Simulation summary

tetragonal AlCd₂AgTe₄ (I-42m, no. 121) was studied in r2SCAN+rVV10, where its lattice thermal conductivity along the a axis at room temperature from the Boltzmann transport equation with r2SCAN equals 2.14 W/(m·K), its lattice contribution to the thermal conductivity along b at room temperature (Boltzmann transport, r2SCAN meta-GGA) equals 2.14 W/(m·K), its r2SCAN BTE lattice thermal conductivity along c at room temperature equals 2.16 W/(m·K), its mean free path above which phonons carry half of the heat at room temperature (Boltzmann transport, r²SCAN) equals 94.1 nm, its κL (avg., isotopically pure, 300 K, r2SCAN-BTE) equals 2.16 W/(m·K) and its fractional four-phonon contribution to the inverse lifetime of heat-carrying phonons at room temperature from Boltzmann transport theory at the r2SCAN level equals 26.8 %.

rhombohedral Zn₄SeS₃ (R3m, no. 160) was studied in r2SCAN+rVV10, where its lattice thermal conductivity along the a axis at room temperature from the Boltzmann transport equation with r2SCAN equals 19.77 W/(m·K), its lattice contribution to the thermal conductivity along b at room temperature (Boltzmann transport, r2SCAN meta-GGA) equals 19.77 W/(m·K), its r2SCAN BTE lattice thermal conductivity along c at room temperature equals 17.88 W/(m·K), its mean free path above which phonons carry half of the heat at room temperature (Boltzmann transport, r²SCAN) equals 253.1 nm, its κL (avg., isotopically pure, 300 K, r2SCAN-BTE) equals 20.18 W/(m·K) and its fractional four-phonon contribution to the inverse lifetime of heat-carrying phonons at room temperature from Boltzmann transport theory at the r2SCAN level equals 16.0 %.

triclinic Na₄TeO₅ (P-1, no. 2) was studied in r2SCAN, where its lattice thermal conductivity along the a axis at room temperature from the Boltzmann transport equation with r2SCAN equals 1.31 W/(m·K), its lattice contribution to the thermal conductivity along b at room temperature (Boltzmann transport, r2SCAN meta-GGA) equals 1.26 W/(m·K), its r2SCAN BTE lattice thermal conductivity along c at room temperature equals 1.30 W/(m·K), its mean free path above which phonons carry half of the heat at room temperature (Boltzmann transport, r²SCAN) equals 2.8 nm, its κL (avg., isotopically pure, 300 K, r2SCAN-BTE) equals 1.32 W/(m·K) and its fractional four-phonon contribution to the inverse lifetime of heat-carrying phonons at room temperature from Boltzmann transport theory at the r2SCAN level equals 20.5 %.

Within r2SCAN+rVV10, orthorhombic PtSiSb (Pbca, no. 61) is found to have a lattice thermal conductivity along the a axis at room temperature from the Boltzmann transport equation with r2SCAN of 21.21 W/(m·K), a lattice contribution to the thermal conductivity along b at room temperature (Boltzmann transport, r2SCAN meta-GGA) of 16.05 W/(m·K), a r2SCAN BTE lattice thermal conductivity along c at room temperature of 12.53 W/(m·K), a mean free path above which phonons carry half of the heat at room temperature (Boltzmann transport, r²SCAN) of 125.3 nm, a κL (avg., isotopically pure, 300 K, r2SCAN-BTE) of 16.81 W/(m·K) and a fractional four-phonon contribution to the inverse lifetime of heat-carrying phonons at room temperature from Boltzmann transport theory at the r2SCAN level of 3.0 %.

RhSbTe (P213) was studied in r2SCAN, where its lattice thermal conductivity along the a axis at room temperature from the Boltzmann transport equation with r2SCAN equals 16.44 W/(m·K), its lattice contribution to the thermal conductivity along b at room temperature (Boltzmann transport, r2SCAN meta-GGA) equals 16.44 W/(m·K), its r2SCAN BTE lattice thermal conductivity along c at room temperature equals 16.44 W/(m·K), its mean free path above which phonons carry half of the heat at room temperature (Boltzmann transport, r²SCAN) equals 74.3 nm, its κL (avg., isotopically pure, 300 K, r2SCAN-BTE) equals 17.31 W/(m·K) and its fractional four-phonon contribution to the inverse lifetime of heat-carrying phonons at room temperature from Boltzmann transport theory at the r2SCAN level equals 5.6 %.

Within r2SCAN+rVV10, Rb2ZrTe3 (P21/c) is found to have a lattice thermal conductivity along the a axis at room temperature from the Boltzmann transport equation with r2SCAN of 0.35 W/(m·K), a lattice contribution to the thermal conductivity along b at room temperature (Boltzmann transport, r2SCAN meta-GGA) of 0.24 W/(m·K), a r2SCAN BTE lattice thermal conductivity along c at room temperature of 0.61 W/(m·K), a mean free path above which phonons carry half of the heat at room temperature (Boltzmann transport, r²SCAN) of 2.1 nm, a κL (avg., isotopically pure, 300 K, r2SCAN-BTE) of 0.38 W/(m·K) and a fractional four-phonon contribution to the inverse lifetime of heat-carrying phonons at room temperature from Boltzmann transport theory at the r2SCAN level of 13.5 %.

orthorhombic MgGe₂O₅ (Cmcm, no. 63) was studied in r2SCAN, where its lattice thermal conductivity along the a axis at room temperature from the Boltzmann transport equation with r2SCAN equals 6.21 W/(m·K), its lattice contribution to the thermal conductivity along b at room temperature (Boltzmann transport, r2SCAN meta-GGA) equals 6.87 W/(m·K), its r2SCAN BTE lattice thermal conductivity along c at room temperature equals 7.02 W/(m·K), its mean free path above which phonons carry half of the heat at room temperature (Boltzmann transport, r²SCAN) equals 50.1 nm, its κL (avg., isotopically pure, 300 K, r2SCAN-BTE) equals 6.75 W/(m·K) and its fractional four-phonon contribution to the inverse lifetime of heat-carrying phonons at room temperature from Boltzmann transport theory at the r2SCAN level equals 9.4 %.

Within r2SCAN, monoclinic Mg₃SeS₂ (Cc, no. 9) is found to have a lattice thermal conductivity along the a axis at room temperature from the Boltzmann transport equation with r2SCAN of 14.25 W/(m·K), a lattice contribution to the thermal conductivity along b at room temperature (Boltzmann transport, r2SCAN meta-GGA) of 12.07 W/(m·K), a r2SCAN BTE lattice thermal conductivity along c at room temperature of 14.32 W/(m·K), a mean free path above which phonons carry half of the heat at room temperature (Boltzmann transport, r²SCAN) of 104.3 nm, a κL (avg., isotopically pure, 300 K, r2SCAN-BTE) of 14.06 W/(m·K) and a fractional four-phonon contribution to the inverse lifetime of heat-carrying phonons at room temperature from Boltzmann transport theory at the r2SCAN level of 8.0 %.

Within r2SCAN, tetragonal PbMg₂SiP₄ (I-4, no. 82) is found to have a lattice thermal conductivity along the a axis at room temperature from the Boltzmann transport equation with r2SCAN of 12.96 W/(m·K), a lattice contribution to the thermal conductivity along b at room temperature (Boltzmann transport, r2SCAN meta-GGA) of 12.96 W/(m·K), a r2SCAN BTE lattice thermal conductivity along c at room temperature of 11.59 W/(m·K), a mean free path above which phonons carry half of the heat at room temperature (Boltzmann transport, r²SCAN) of 289.3 nm, a κL (avg., isotopically pure, 300 K, r2SCAN-BTE) of 12.68 W/(m·K) and a fractional four-phonon contribution to the inverse lifetime of heat-carrying phonons at room temperature from Boltzmann transport theory at the r2SCAN level of 6.5 %.

Within r2SCAN+rVV10, arsenopyrite-type FeAsTe is found to have a lattice thermal conductivity along the a axis at room temperature from the Boltzmann transport equation with r2SCAN of 18.87 W/(m·K), a lattice contribution to the thermal conductivity along b at room temperature (Boltzmann transport, r2SCAN meta-GGA) of 20.02 W/(m·K), a r2SCAN BTE lattice thermal conductivity along c at room temperature of 20.88 W/(m·K), a mean free path above which phonons carry half of the heat at room temperature (Boltzmann transport, r²SCAN) of 101.3 nm, a κL (avg., isotopically pure, 300 K, r2SCAN-BTE) of 20.20 W/(m·K) and a fractional four-phonon contribution to the inverse lifetime of heat-carrying phonons at room temperature from Boltzmann transport theory at the r2SCAN level of 2.0 %.

Within r2SCAN, tetragonal CeSiO₄ (I4₁/amd, no. 141) is found to have a lattice thermal conductivity along the a axis at room temperature from the Boltzmann transport equation with r2SCAN of 10.29 W/(m·K), a lattice contribution to the thermal conductivity along b at room temperature (Boltzmann transport, r2SCAN meta-GGA) of 10.29 W/(m·K), a r2SCAN BTE lattice thermal conductivity along c at room temperature of 13.01 W/(m·K), a mean free path above which phonons carry half of the heat at room temperature (Boltzmann transport, r²SCAN) of 37.1 nm, a κL (avg., isotopically pure, 300 K, r2SCAN-BTE) of 11.24 W/(m·K) and a fractional four-phonon contribution to the inverse lifetime of heat-carrying phonons at room temperature from Boltzmann transport theory at the r2SCAN level of 5.0 %.

ferroelectric perovskite TiCdO₃ (Pna2₁, no. 33) was studied in r2SCAN, where its lattice thermal conductivity along the a axis at room temperature from the Boltzmann transport equation with r2SCAN equals 3.67 W/(m·K), its lattice contribution to the thermal conductivity along b at room temperature (Boltzmann transport, r2SCAN meta-GGA) equals 3.47 W/(m·K), its r2SCAN BTE lattice thermal conductivity along c at room temperature equals 2.87 W/(m·K), its mean free path above which phonons carry half of the heat at room temperature (Boltzmann transport, r²SCAN) equals 10.3 nm, its κL (avg., isotopically pure, 300 K, r2SCAN-BTE) equals 3.36 W/(m·K) and its fractional four-phonon contribution to the inverse lifetime of heat-carrying phonons at room temperature from Boltzmann transport theory at the r2SCAN level equals 11.0 %.

Y4TeS5 (C2/m) was studied in r2SCAN, where its lattice thermal conductivity along the a axis at room temperature from the Boltzmann transport equation with r2SCAN equals 3.36 W/(m·K), its lattice contribution to the thermal conductivity along b at room temperature (Boltzmann transport, r2SCAN meta-GGA) equals 6.11 W/(m·K), its r2SCAN BTE lattice thermal conductivity along c at room temperature equals 2.38 W/(m·K), its mean free path above which phonons carry half of the heat at room temperature (Boltzmann transport, r²SCAN) equals 26.2 nm, its κL (avg., isotopically pure, 300 K, r2SCAN-BTE) equals 3.82 W/(m·K) and its fractional four-phonon contribution to the inverse lifetime of heat-carrying phonons at room temperature from Boltzmann transport theory at the r2SCAN level equals 6.0 %.

Within r2SCAN, tetragonal GaInAg₂S₄ (I-42m, no. 121) is found to have a lattice thermal conductivity along the a axis at room temperature from the Boltzmann transport equation with r2SCAN of 1.37 W/(m·K), a lattice contribution to the thermal conductivity along b at room temperature (Boltzmann transport, r2SCAN meta-GGA) of 1.37 W/(m·K), a r2SCAN BTE lattice thermal conductivity along c at room temperature of 0.77 W/(m·K), a mean free path above which phonons carry half of the heat at room temperature (Boltzmann transport, r²SCAN) of 6.7 nm, a κL (avg., isotopically pure, 300 K, r2SCAN-BTE) of 1.18 W/(m·K) and a fractional four-phonon contribution to the inverse lifetime of heat-carrying phonons at room temperature from Boltzmann transport theory at the r2SCAN level of 32.5 %.

Within r2SCAN, chalcopyrite BeSiAs₂ (I-42d, no. 122) is found to have a lattice thermal conductivity along the a axis at room temperature from the Boltzmann transport equation with r2SCAN of 123.08 W/(m·K), a lattice contribution to the thermal conductivity along b at room temperature (Boltzmann transport, r2SCAN meta-GGA) of 123.08 W/(m·K), a r2SCAN BTE lattice thermal conductivity along c at room temperature of 124.66 W/(m·K), a mean free path above which phonons carry half of the heat at room temperature (Boltzmann transport, r²SCAN) of 383.6 nm, a κL (avg., isotopically pure, 300 K, r2SCAN-BTE) of 124.80 W/(m·K) and a four-phonon contribution to the total scattering rate of heat-carrying phonons at room temperature (r2SCAN) of 14.09 %.

tetragonal Sn₂ZnHgAs₄ (I-4, no. 82) was studied in r2SCAN+rVV10 (remark: without scattering by electrons), where its lattice thermal conductivity along the a axis at room temperature from the Boltzmann transport equation with r2SCAN equals 4.28 W/(m·K), its lattice contribution to the thermal conductivity along b at room temperature (Boltzmann transport, r2SCAN meta-GGA) equals 4.28 W/(m·K), its r2SCAN BTE lattice thermal conductivity along c at room temperature equals 3.93 W/(m·K), its κL (avg., isotopically pure, 300 K, r2SCAN-BTE) equals 4.21 W/(m·K) and its maximum directional lattice thermal conductivity at room temperature from the Boltzmann transport equation with r2SCAN equals 4.28 W/(m·K).

wurtzite MgSe was studied in r2SCAN, where its lattice thermal conductivity along the a axis at room temperature from the Boltzmann transport equation with r2SCAN equals 23.58 W/(m·K), its lattice contribution to the thermal conductivity along b at room temperature (Boltzmann transport, r2SCAN meta-GGA) equals 23.58 W/(m·K), its r2SCAN BTE lattice thermal conductivity along c at room temperature equals 27.47 W/(m·K), its mean free path above which phonons carry half of the heat at room temperature (Boltzmann transport, r²SCAN) equals 87.9 nm, its κL (avg., isotopically pure, 300 K, r2SCAN-BTE) equals 27.43 W/(m·K) and its fractional four-phonon contribution to the inverse lifetime of heat-carrying phonons at room temperature from Boltzmann transport theory at the r2SCAN level equals 18.3 %.

orthorhombic Ca₂SiSe₄ (Pnma, no. 62) was studied in r2SCAN, where its lattice thermal conductivity along the a axis at room temperature from the Boltzmann transport equation with r2SCAN equals 1.65 W/(m·K), its lattice contribution to the thermal conductivity along b at room temperature (Boltzmann transport, r2SCAN meta-GGA) equals 2.31 W/(m·K), its r2SCAN BTE lattice thermal conductivity along c at room temperature equals 3.10 W/(m·K), its mean free path above which phonons carry half of the heat at room temperature (Boltzmann transport, r²SCAN) equals 40.0 nm, its κL (avg., isotopically pure, 300 K, r2SCAN-BTE) equals 2.41 W/(m·K) and its fractional four-phonon contribution to the inverse lifetime of heat-carrying phonons at room temperature from Boltzmann transport theory at the r2SCAN level equals 8.2 %.

alpha-Zn₂BaAs₂ was studied in r2SCAN, where its lattice thermal conductivity along the a axis at room temperature from the Boltzmann transport equation with r2SCAN equals 1.73 W/(m·K), its lattice contribution to the thermal conductivity along b at room temperature (Boltzmann transport, r2SCAN meta-GGA) equals 2.95 W/(m·K), its r2SCAN BTE lattice thermal conductivity along c at room temperature equals 1.93 W/(m·K), its mean free path above which phonons carry half of the heat at room temperature (Boltzmann transport, r²SCAN) equals 25.3 nm, its κL (avg., isotopically pure, 300 K, r2SCAN-BTE) equals 2.22 W/(m·K) and its fractional four-phonon contribution to the inverse lifetime of heat-carrying phonons at room temperature from Boltzmann transport theory at the r2SCAN level equals 6.0 %.

ZnBe3Se4 (P-43m) was studied in r2SCAN, where its lattice thermal conductivity along the a axis at room temperature from the Boltzmann transport equation with r2SCAN equals 28.06 W/(m·K), its lattice contribution to the thermal conductivity along b at room temperature (Boltzmann transport, r2SCAN meta-GGA) equals 28.06 W/(m·K), its r2SCAN BTE lattice thermal conductivity along c at room temperature equals 28.06 W/(m·K), its mean free path above which phonons carry half of the heat at room temperature (Boltzmann transport, r²SCAN) equals 158.0 nm, its κL (avg., isotopically pure, 300 K, r2SCAN-BTE) equals 32.17 W/(m·K) and its fractional four-phonon contribution to the inverse lifetime of heat-carrying phonons at room temperature from Boltzmann transport theory at the r2SCAN level equals 6.1 %.

BeTe (F-43m) was studied in r2SCAN, where its lattice thermal conductivity along the a axis at room temperature from the Boltzmann transport equation with r2SCAN equals 77.62 W/(m·K), its lattice contribution to the thermal conductivity along b at room temperature (Boltzmann transport, r2SCAN meta-GGA) equals 77.62 W/(m·K), its r2SCAN BTE lattice thermal conductivity along c at room temperature equals 77.62 W/(m·K), its mean free path above which phonons carry half of the heat at room temperature (Boltzmann transport, r²SCAN) equals 162.7 nm, its κL (avg., isotopically pure, 300 K, r2SCAN-BTE) equals 153.70 W/(m·K) and its fractional four-phonon contribution to the inverse lifetime of heat-carrying phonons at room temperature from Boltzmann transport theory at the r2SCAN level equals 10.0 %.

monoclinic Zn₂TeO₅ (C2/c, no. 15) was studied in r2SCAN, where its lattice thermal conductivity along the a axis at room temperature from the Boltzmann transport equation with r2SCAN equals 3.33 W/(m·K), its lattice contribution to the thermal conductivity along b at room temperature (Boltzmann transport, r2SCAN meta-GGA) equals 2.59 W/(m·K), its r2SCAN BTE lattice thermal conductivity along c at room temperature equals 4.05 W/(m·K), its mean free path above which phonons carry half of the heat at room temperature (Boltzmann transport, r²SCAN) equals 13.7 nm, its κL (avg., isotopically pure, 300 K, r2SCAN-BTE) equals 3.39 W/(m·K) and its fractional four-phonon contribution to the inverse lifetime of heat-carrying phonons at room temperature from Boltzmann transport theory at the r2SCAN level equals 15.5 %.

cubic CaF₂ (Fm-3m, no. 225) was studied in r2SCAN, where its lattice thermal conductivity along the a axis at room temperature from the Boltzmann transport equation with r2SCAN equals 10.93 W/(m·K), its lattice contribution to the thermal conductivity along b at room temperature (Boltzmann transport, r2SCAN meta-GGA) equals 10.93 W/(m·K), its r2SCAN BTE lattice thermal conductivity along c at room temperature equals 10.93 W/(m·K), its mean free path above which phonons carry half of the heat at room temperature (Boltzmann transport, r²SCAN) equals 9.0 nm, its κL (avg., isotopically pure, 300 K, r2SCAN-BTE) equals 11.00 W/(m·K) and its fractional four-phonon contribution to the inverse lifetime of heat-carrying phonons at room temperature from Boltzmann transport theory at the r2SCAN level equals 12.0 %. As measured, it has a thermal conductivity of 10 W/(m K) (295 K) and a thermal conductivity of 9.71 W/(m K) (fluorite).

Within r2SCAN+rVV10, monoclinic Cd₂Mg₂Te₃Se (C2, no. 5) is found to have a lattice thermal conductivity along the a axis at room temperature from the Boltzmann transport equation with r2SCAN of 3.90 W/(m·K), a lattice contribution to the thermal conductivity along b at room temperature (Boltzmann transport, r2SCAN meta-GGA) of 4.14 W/(m·K), a r2SCAN BTE lattice thermal conductivity along c at room temperature of 3.86 W/(m·K), a mean free path above which phonons carry half of the heat at room temperature (Boltzmann transport, r²SCAN) of 132.3 nm, a κL (avg., isotopically pure, 300 K, r2SCAN-BTE) of 4.09 W/(m·K) and a fractional four-phonon contribution to the inverse lifetime of heat-carrying phonons at room temperature from Boltzmann transport theory at the r2SCAN level of 19.1 %.

Within r2SCAN+D4, monoclinic ZrHfSeS₅ (Pm, no. 6) is found to have a lattice thermal conductivity along the a axis at room temperature from the Boltzmann transport equation with r2SCAN of 8.71 W/(m·K), a lattice contribution to the thermal conductivity along b at room temperature (Boltzmann transport, r2SCAN meta-GGA) of 17.17 W/(m·K), a r2SCAN BTE lattice thermal conductivity along c at room temperature of 1.34 W/(m·K), a fractional four-phonon contribution to the inverse lifetime of heat-carrying phonons at room temperature from Boltzmann transport theory at the r2SCAN level of 7.0 %, a mean free path above which phonons carry half of the heat at room temperature (Boltzmann transport, r²SCAN) of 76.2 nm and a κL (avg., isotopically pure, 300 K, r2SCAN-BTE) of 9.17 W/(m·K).

wurtzite-derived Zn₂SbN₃ (Cmc2₁, no. 36) was studied in r2SCAN, where its lattice thermal conductivity along the a axis at room temperature from the Boltzmann transport equation with r2SCAN equals 31.20 W/(m·K), its lattice contribution to the thermal conductivity along b at room temperature (Boltzmann transport, r2SCAN meta-GGA) equals 36.00 W/(m·K), its r2SCAN BTE lattice thermal conductivity along c at room temperature equals 42.48 W/(m·K), its mean free path above which phonons carry half of the heat at room temperature (Boltzmann transport, r²SCAN) equals 246.4 nm, its κL (avg., isotopically pure, 300 K, r2SCAN-BTE) equals 38.51 W/(m·K) and its fractional four-phonon contribution to the inverse lifetime of heat-carrying phonons at room temperature from Boltzmann transport theory at the r2SCAN level equals 6.4 %.

rhombohedral Al₂CaSb₂O₇ (R32, no. 155) was studied in r2SCAN, where its lattice thermal conductivity along the a axis at room temperature from the Boltzmann transport equation with r2SCAN equals 5.52 W/(m·K), its lattice contribution to the thermal conductivity along b at room temperature (Boltzmann transport, r2SCAN meta-GGA) equals 5.52 W/(m·K), its r2SCAN BTE lattice thermal conductivity along c at room temperature equals 4.06 W/(m·K), its mean free path above which phonons carry half of the heat at room temperature (Boltzmann transport, r²SCAN) equals 33.4 nm, its κL (avg., isotopically pure, 300 K, r2SCAN-BTE) equals 5.05 W/(m·K) and its fractional four-phonon contribution to the inverse lifetime of heat-carrying phonons at room temperature from Boltzmann transport theory at the r2SCAN level equals 7.8 %.

rhombohedral Zr₆CI₁₂ (R-3, no. 148) was studied in r2SCAN, where its lattice thermal conductivity along the a axis at room temperature from the Boltzmann transport equation with r2SCAN equals 0.55 W/(m·K), its lattice contribution to the thermal conductivity along b at room temperature (Boltzmann transport, r2SCAN meta-GGA) equals 0.55 W/(m·K), its r2SCAN BTE lattice thermal conductivity along c at room temperature equals 0.37 W/(m·K), its mean free path above which phonons carry half of the heat at room temperature (Boltzmann transport, r²SCAN) equals 26.8 nm, its κL (avg., isotopically pure, 300 K, r2SCAN-BTE) equals 0.49 W/(m·K) and its fractional four-phonon contribution to the inverse lifetime of heat-carrying phonons at room temperature from Boltzmann transport theory at the r2SCAN level equals 15.1 %.

Within r2SCAN+rVV10, orthorhombic HgMg₂SeS₂ (Cmc2₁, no. 36) is found to have a lattice thermal conductivity along the a axis at room temperature from the Boltzmann transport equation with r2SCAN of 1.24 W/(m·K), a lattice contribution to the thermal conductivity along b at room temperature (Boltzmann transport, r2SCAN meta-GGA) of 1.94 W/(m·K), a r2SCAN BTE lattice thermal conductivity along c at room temperature of 2.38 W/(m·K), a mean free path above which phonons carry half of the heat at room temperature (Boltzmann transport, r²SCAN) of 10.8 nm, a κL (avg., isotopically pure, 300 K, r2SCAN-BTE) of 1.89 W/(m·K) and a fractional four-phonon contribution to the inverse lifetime of heat-carrying phonons at room temperature from Boltzmann transport theory at the r2SCAN level of 26.2 %.

tetragonal Ti₂Er₂O₅S₂ (I4/mmm, no. 139) was studied in r2SCAN, where its lattice thermal conductivity along the a axis at room temperature from the Boltzmann transport equation with r2SCAN equals 7.64 W/(m·K), its lattice contribution to the thermal conductivity along b at room temperature (Boltzmann transport, r2SCAN meta-GGA) equals 7.64 W/(m·K), its r2SCAN BTE lattice thermal conductivity along c at room temperature equals 3.51 W/(m·K), its mean free path above which phonons carry half of the heat at room temperature (Boltzmann transport, r²SCAN) equals 29.4 nm, its κL (avg., isotopically pure, 300 K, r2SCAN-BTE) equals 6.29 W/(m·K) and its fractional four-phonon contribution to the inverse lifetime of heat-carrying phonons at room temperature from Boltzmann transport theory at the r2SCAN level equals 5.6 %.

Within r2SCAN, hexagonal La₄CaSi₃O₁₃ (P6₃, no. 173) is found to have a lattice thermal conductivity along the a axis at room temperature from the Boltzmann transport equation with r2SCAN of 1.80 W/(m·K), a lattice contribution to the thermal conductivity along b at room temperature (Boltzmann transport, r2SCAN meta-GGA) of 1.80 W/(m·K), a r2SCAN BTE lattice thermal conductivity along c at room temperature of 2.03 W/(m·K), a mean free path above which phonons carry half of the heat at room temperature (Boltzmann transport, r²SCAN) of 24.9 nm, a κL (avg., isotopically pure, 300 K, r2SCAN-BTE) of 1.89 W/(m·K) and a fractional four-phonon contribution to the inverse lifetime of heat-carrying phonons at room temperature from Boltzmann transport theory at the r2SCAN level of 18.6 %. As measured, La4CaSi3O13 (P63/m) has a thermal conductivity of 1.9 W/(m K) (single crystal, along c).

Within r2SCAN, orthorhombic GaBaF₅ (P2₁2₁2₁, no. 19) is found to have a lattice thermal conductivity along the a axis at room temperature from the Boltzmann transport equation with r2SCAN of 1.20 W/(m·K), a lattice contribution to the thermal conductivity along b at room temperature (Boltzmann transport, r2SCAN meta-GGA) of 1.26 W/(m·K), a r2SCAN BTE lattice thermal conductivity along c at room temperature of 1.31 W/(m·K), a mean free path above which phonons carry half of the heat at room temperature (Boltzmann transport, r²SCAN) of 9.4 nm, a κL (avg., isotopically pure, 300 K, r2SCAN-BTE) of 1.26 W/(m·K) and a fractional four-phonon contribution to the inverse lifetime of heat-carrying phonons at room temperature from Boltzmann transport theory at the r2SCAN level of 10.6 %.